formula, space group, system, method, remark, result, lab value
rhombohedral Ga₃In₂NAs₄, "R3m, No. 160", -, PET-OMAD-S (machine-learned potential), -, formation energy -0.06 eV per atom, -
rhombohedral Ni₂Co₃Si₁₀, "R-3m, No. 166", -, DFT (LDA), -, formation energy -0.59 eV per atom, -
NbWTe4, P-6m2, -, DFT-PBE, doubtful: it includes the strain energy of another functional's geometry, formation energy -0.20 eV per atom, -
tetragonal Ti₇C₃N₄, "I4mm, No. 107", "+3% biaxial strain in (001), no Poisson relaxation", DFT-PBEsol, -, electronic density of states near the Fermi level (within about 0.4 eV) 0.345 states/eV per atom; total energy per atom referenced to zero strain 34.74 meV atom⁻¹; avg. in-plane stress (+ = tension) 18.07 GPa, -
monoclinic ZrTiO₄, "P2₁, No. 4", -, DFT-PBE, -, ⟨d⟩ from the Ti site to its 7 NNs 2.071 Å, -
CsCl-type CuZr, -, -, PET-OMat-S (machine-learned potential), -, isotropic shear modulus μ (Hill approximation) 23.69 GPa; Young's modulus E in the Hill approximation 66.47 GPa; elastic constant C11 126.2 GPa; elastic constant C12 108.3 GPa; elastic constant C44 44.34 GPa, "CuZr (amorphous): shear modulus 31.25 GPa (metallic glass), Young's modulus 85.3 GPa (293 K)"
tetragonal CuO, "P4₂/mmc, No. 131", ε_biax = -1.5% in the (001) plane, DFT-PBE, -, a-axis length 2.900 Å; c-axis length 5.221 Å; mass density 6.017 g/cm³; mean nearest-neighbor separation 1.951 Å; distance from oxygen to the closest atom in its first coordination shell 1.951 Å; longest O–neighbour distance in the first coordination sphere 1.951 Å, "unstrained CuO (tenorite, C2/c): density 6.4 g/cm³"
TiGeO4, Pnc2, -, SevenNet-0 (machine-learned potential), -, average volume per atom 10.0 Å3/atom, -
10H-ZnS, "P6₃mc, No. 186", ε_biax = +3% in the (10-10) plane, DFT-PBE, -, c-axis length 32.39 Å; mass density 3.865 g/cm³; mean nearest-neighbor separation 2.367 Å; distance from sulfur to the closest atom in its first coordination shell 2.366 Å; longest S–neighbour distance in the first coordination sphere 2.409 Å; strain perpendicular to the (10-10) plane -2.183 %, "unstrained ZnS (wurtzite 10H, P63mc): a = 3.824, c = 31.2 Å; unstrained ZnS (α, hexagonal, P63mc): density 3.98 g/cm³"
orthorhombic CuAl, "Pmmn, No. 59", ε_biax = +3.6% in the (010) plane, DFT (r2SCAN), -, electronic density of states near the Fermi level (within about 0.2 eV) 0.258 states/eV per atom; mean carrier speed at the Fermi energy 8.632 10⁵ m/s; avg. in-plane stress (+ = tension) 3.317 GPa, -
orthorhombic Mo₂WSi₆, "C222, No. 21", -1.5% [010] uniaxial strain, DFT-PBEsol, -, longest Mo–neighbour distance in the first coordination sphere 2.660 Å; mean lateral strain ε_lat 0.284 %, -
orthorhombic Pb₃SO₆, "Cmcm, No. 63", -, r2SCAN+rVV10, -, a-axis length 10.25 Å; unit-cell edge length b 11.63 Å; c-axis length 5.873 Å; mass density 7.113 g/cm³; mean nearest-neighbor separation 1.877 Å, "Pb3SO6 (β, monoclinic, P21/m): density 7.6 g/cm³"
NbWAl6, Cmmm, -, DFT-PBEsol, -, B0 144 GPa, -
Zr2CN, R-3m, -, SevenNet-l3i5 (machine-learned potential), -, average volume per atom 12.7 Å3/atom, -
cubic As, "Pm-3m, No. 221", -, DFT-PBE, -, mean carrier speed at the Fermi energy 16.16 10⁵ m/s, -
orthorhombic Sn₄Pt, "Ccce, No. 68", ε_biax = +2% in the (001) plane, DFT-PBEsol, -, average volume per atom 24.0 Å3/atom, unstrained Sn4Pt (Ccce): volume 23.39 Å³/atom (diffraction)
δ-AlLiO₂, -, -, MACE-MPA-0+D3(BJ) (machine-learned potential), -, average volume per atom 7.8 Å3/atom, "AlLiO2 (P41212): volume 10.43 Å³/atom (345 K, diffraction)"
orthorhombic Sn₂Pb₂Cu, "Ccc2, No. 37", using the AuPb₂Sn₂ cell parameters, PBEsol+D3(BJ), -, electronic density of states near the Fermi level (within about 0.2 eV) 0.543 states/eV per atom, -
Pb5S3Te2, R-3m, -, SevenNet-l3i5 (machine-learned potential), -, average volume per atom 30.2 Å3/atom, -
monoclinic Ti₃ZrSi₂Ge₂, "Pm, No. 6", ε_biax = -0.8% in the (010) plane, DFT (r2SCAN), -, electronic density of states near the Fermi level (within about 0.2 eV) 0.395 states/eV per atom; total energy per atom referenced to zero strain 1.887 meV atom⁻¹; avg. in-plane stress (+ = tension) -2.277 GPa, -
Pb2Si4CGe5, P3m1, on the lattice of Sn2Si4CGe5, DFT (r2SCAN), -, electronic density of states near the Fermi level (within about 0.4 eV) 0.155 states/eV per atom, -
orthorhombic SnMn₃SeO₈, "Fdd2, No. 43", -, PBE+U, -, formation energy -1.54 eV per atom, -
monoclinic LuYSi₂O₇, "C2, No. 5", using the LuScSi₂O₇ cell parameters, DFT (r2SCAN), -, mean nearest-neighbor separation 1.708 Å; ⟨d⟩ from the Y site to its 6 NNs 2.223 Å, -
hcp Ru, "P6₃/mmc, No. 194", pressurized to 7.5 GPa, DFT-PBEsol, -, electronic density of states near the Fermi level (within about 0.2 eV) 0.768 states/eV per atom; mean carrier speed at the Fermi energy 6.763 10⁵ m/s; melting temperature Tm 2987 K, Ru (P63/mmc) at ambient pressure: melting point 2607 K (CRC Handbook value)